Q: What does vdW-DF2 give for hexagonal Ru₇Ir (P6̄m2)?
A: The theoretical bandgap is 0.00 eV.

Q: What does PBEsol give for trigonal Ba₃Zr₂PbO₉ (P3̄m1)?
A: The enthalpy of formation is -2.85 eV/atom.

Task: estimate the r²SCAN+SOC result for YPd2Sn (Fm-3m) (at 10 GPa).
Answer: mean atomic volume 17.9 Å³/atom
Experiment gives YPd2Sn (Fm-3m) at ambient pressure a volume of 18.96 Å³/atom (diffraction).

Task: estimate the PBEsol result for trigonal SrCdCu₂As₂ (P3̄m1).
Answer: wavenumber of the lowest-lying optical phonon at the Brillouin zone centre (negative if imaginary) 71.48 cm-1

Q: What does r2SCAN give for Ga2AlP2Bi (Imm2) (on the lattice of Ga2AlP2Sb)?
A: The theoretical direct band gap is 0.646 eV.

Q: What does optB88-vdW give for tetragonal CaZn₂Ag₂ (I4/mmm)?
A: The mean atomic volume is 20.5 Å³/atom.

Q: What does LDA give for rhombohedral CuScAl₄O₈ (R3m)?
A: The electron band mass is 0.47 m0.

Q: What does PET-MAD-S 1.6 (machine-learned potential) give for trigonal AlCd (P3̄m1) (m/n superlattice, m = 4, n = 4)?
A: The mean atomic volume is 19.3 Å³/atom.

Q: What does HSE06+D3(BJ) give for trigonal TaMoS₃Te (P3m1) (+2% biaxial (0001) strain at constant perpendicular cell length)?
A: The theoretical bandgap is 0.00 eV.

Q: What does PBEsol give for WMoIrRu (Pmmm)?
A: The B0 is 335 GPa.

Q: What does HSE06 give for monoclinic MgCdZn₂Se₃S (Cm)?
A: The mean atomic volume is 24.4 Å³/atom.

Task: estimate the PBEsol result for monoclinic In₂AlGaSe₄ (C2).
Answer: wavenumber of the lowest-lying optical phonon at the Brillouin zone centre (negative if imaginary) -26.17 cm-1

Task: estimate the r2SCAN result for rhombohedral ordered MgS₀.₅Te₀.₅ (R3m) (under biaxial strain of +1.5% in the (0001) plane).
Answer: strain perpendicular to the (0001) plane -1.052 %

Task: estimate the r²SCAN+rVV10 result for monoclinic CdSn₂I₆ (C2/m) ([100] axis strained uniaxially by +0.5%).
Answer: mean atomic volume 39.4 Å³/atom

Q: What does r2SCAN give for trigonal YGa₄AlP₆ (P3m1)?
A: The ρ is 3.669 g/cc, the avg. NN distance rNN is 2.398 Å, the cell parameter a is 3.910 Å, the c is 19.84 Å and the mean first-shell distance at the P site is 2.414 Å.

Task: estimate the r2SCAN result for tetragonal NaLaVO₄ (P4/nmm) ([001] axis strained uniaxially by -1.5%) (remark: not the ground state).
Answer: maximum site-projected spin moment 0.766 μ_B, elastic strain energy 0.795 meV per atom and axial stress under uniaxial loading (tensile positive) -1.333 GPa

Q: What does r2SCAN give for tetragonal Bi₂Pd (I4/mmm)?
A: The elastic Debye temperature θD is 125.8 K.
In the lab, Bi2Pd (I4/mmm) shows a Debye temperature of 136 K (calorimetric, low-temperature specific heat).

Q: What does LDA give for rhombohedral ZrPtSi₂ (R3̄m)?
A: The theoretical bandgap is 0.00 eV.

Q: What does rVV10 give for triclinic Te₂O₂I₇Br (P1) (constrained to the W₂O₂I₇Br lattice)?
A: The wavenumber of the lowest-lying optical phonon at the Brillouin zone centre (negative if imaginary) is 20.26 cm-1.

Task: estimate the PBEsol result for monoclinic Ca₂SnGeTe₄ (P2/m) (remark: doubtful).
Answer: εs 43.9

Task: estimate the PET-MAD-S 1.6+D3(BJ) (machine-learned potential) result for hexagonal CaAlSbO (P6₃mc).
Answer: mean atomic volume 21.0 Å³/atom

Q: What does PET-MAD-S 1.6 (machine-learned potential) give for InGa3Sb2As2 (R3m)?
A: The enthalpy of formation is -0.31 eV/atom.

Q: What does LDA give for tetragonal ScZnAsO (P4/nmm)?
A: The theoretical bandgap is 0.40 eV.

Task: estimate the PET-MAD-S 1.6 (machine-learned potential) result for hexagonal ScGaAlN₃ (P6₃mc).
Answer: B0 174 GPa